First-principles data

Li2NiO3 (space group C2/m), Co substituting for Ni, 1 in 12 by DFT-PBEsol -> total magnetization of the cell 1 μ_B, max. atomic spin moment ms 0.698 μ_B
Ni-Al compound Ni2Al9 (space group No. 14), Zn_{Al} (site 5 of 5), 1 of 36 replaced by DFT-PBEsol -> D(E) averaged from about 0.4 eV below to about 0.4 eV above EF 0.326 states/eV per atom
cerium silicide (Ce2Si7) (space group No. 65), (110) surface plane, 5.7 Å thick film by DFT-r2SCAN (remark: doubtful: the average over energy may be far from the value at the Fermi level itself, and can even change the other way) -> D(E) averaged from about 0.2 eV below to about 0.2 eV above EF 1.038 states/eV per atom
scandium iron carbide (Sc3FeC3) (space group No. 63), neutral V_{Sc} (site 2 of 2), 28 atoms per supercell, pure elements as reference by DFT-HSE06 (remark: doubtful: it includes the strain energy of another functional's geometry) -> defect formation energy 5.52 eV
Mn-Co-Pb compound MnCo2Pb (space group No. 225) by r2SCAN-L -> D(E) averaged from about 0.4 eV below to about 0.4 eV above EF 0.512 states/eV per atom, spin polarisation in the vicinity of the Fermi level 23.25 %, max. atomic spin moment ms 3.367 μ_B
PuBi (space group Fm-3m) by BEEF-vdW (remark: not the ground state) -> D(E) averaged from about 0.2 eV below to about 0.2 eV above EF 3.157 states/eV per atom, average vF 0.972 10⁵ m/s, spin polarisation in the vicinity of the Fermi level 90.97 %, max. atomic spin moment ms 5.155 μ_B; vs experimental value: ordered moment = 0.5 μB (for Pu)
BaYTe2H (space group P4/mmm) by DFT-r2SCAN -> volume per atom 31.4 Å^3/atom
gallium scandium oxide (GaScO3) (space group No. 161) by DFT-PBEsol -> formation energy per atom -2.76 eV/atom
Eu-Cu-Ga compound EuCuGa3 (space group No. 107), (100) surface plane, 6.3 Å thick film by HISS (remark: not the ground state) -> spin polarisation in the vicinity of the Fermi level -7.69 %, max. atomic spin moment ms 6.998 μ_B
MgSn3O4 (space group C2/m), sheet, 2 layers by DFT-r2SCAN -> ionisation energy 4.81 eV
Sc2AlN (space group P63/mmc) by DFT (LDA) -> D(E) averaged from about 0.4 eV below to about 0.4 eV above EF 0.594 states/eV per atom
Ti-Cu compound TiCu2 (space group No. 63), (010) surface plane, 4.5 Å thick film by SCAN+rVV10 -> D(E) averaged from about 0.4 eV below to about 0.4 eV above EF 0.674 states/eV per atom
Y3Fe2B2N3(100) surface (space group No. 139), 6.8 Å thick film by DFT-PBEsol -> D(E) averaged from about 0.2 eV below to about 0.2 eV above EF 0.498 states/eV per atom, spin polarisation in the vicinity of the Fermi level -38.47 %, max. atomic spin moment ms 2.081 μ_B
HgZnS2 (space group Cm), (010) surface, 3.9 Å film by GAM -> ionisation energy 5.89 eV
rubidium lithium cadmium selenide (RbLiCdSe2) (space group No. 119) by vdW-DF-C09 -> volume per atom 26.0 Å^3/atom
iron aluminum silicide (Fe5Al4Si) (space group No. 123), (110) surface plane, 4.0 Å thick film by DFT-r2SCAN -> net magnetization 1.25 μB per atom
In5AsSb4 (space group I-4), (100) surface, 15.2 Å film by GAM -> conduction band minimum below the vacuum level 3.54 eV
AlGa3Sn4Te4 (space group Pm) by rVV10 -> average bond length from Ga to its 4 closest atoms 2.771 Å, average bond length from Al to its 4 closest atoms 2.739 Å
strontium arsenide (Sr3As2) (space group No. 71), (100) surface plane, 9.1 Å thick film by PET-OMAD-S (machine-learned potential) -> E_surf 0.67 J/m2
barium platinum antimonide (BaPt2Sb2) (space group No. 12), (110) surface plane, 19.1 Å thick film by HSE03 -> D(E) averaged from about 0.2 eV below to about 0.2 eV above EF 0.429 states/eV per atom
manganese tin fluoride (MnSnF6) (space group No. 2) by BEEF-vdW -> calculated maximum gap around the Fermi energy 1.820 eV, calculated highest occupied to lowest unoccupied eigenvalue gap 1.820 eV
tin titanium oxide (SnTi3O7) (space group No. 11) by DFT-r2SCAN -> unit-cell parameter a 6.562 Å, cell parameter along the b axis 3.780 Å, c-axis lattice parameter 10.75 Å
calcium tungsten oxide (CaWO4) (space group No. 13), neutral V_{W}, 24-atom simulation cell by DFT-PBEsol -> calculated maximum gap around the Fermi energy 2.209 eV, calculated highest occupied to lowest unoccupied eigenvalue gap 2.209 eV
manganese cobalt germanide (MnCo4Ge6) (space group No. 121), (001) surface plane, 4.3 Å thick film by HISS (remark: doubtful: it includes the strain energy of another functional's geometry) -> E_surf 1.18 J/m2
lanthanum cobalt silicide (La2CoSi) (space group No. 160) by SevenNet-l3i5 (machine-learned potential) (remark: doubtful: it relaxed to a cell whose proportions differ from the given one's by over 8%; without LO-TO splitting) -> top zone-centre optical mode 296 cm-1
Sc3Sb2Te (space group No. 194) by DFT-HSE06 -> D(E) averaged from about 0.4 eV below to about 0.4 eV above EF 0.325 states/eV per atom
Mg2HgZnSe3S (space group No. 8) by PET-OMat-S (machine-learned potential) -> bulk modulus 49 GPa
K2TaNbO6 (space group I4mm) by WC -> mixing energy relative to KNbO3 and KTaO3 in the P4mm structure 2.945 meV atom⁻¹
Sr-Au-Al compound SrAuAl6 (space group No. 123) by HSEsol+SOC -> calculated Eg 0.00 eV
Rh-Pd-Cu-In compound RhPdCuIn (space group No. 216), Zn_{In}, x_Zn = 25% by DFT-r2SCAN (remark: doubtful) -> D(E) averaged from about 0.4 eV below to about 0.4 eV above EF 0.496 states/eV per atom
indium gallium arsenide (In4Ga3As7) (space group No. 8), Hg_{In} (site 3 of 4), 1 of 12 replaced by PET-MAD-S 1.6 (machine-learned potential) -> energy of substitution 1.22 eV
InSn3Te4 (space group P4/mmm), Ga substituting for Sn (site 1 of 2), 1 in 12 by DFT-r2SCAN (remark: doubtful) -> energy of substitution 0.10 eV